DFT results

BaCuSi in P63/mmc, no. 194 by r²SCAN -> volume 25.1 Å³/atom
Ba24ZnV7O40 in I-4m2, no. 119 by r2SCAN+U -> volume 17.5 Å³/atom
ThCr2B6 in Immm, no. 71 by r²SCAN -> volume 9.4 Å³/atom [experiment: volume = 9.67 Å³/atom (diffraction)]
K2GeTe3 in C2/m, no. 12 by r²SCAN -> volume 40.0 Å³/atom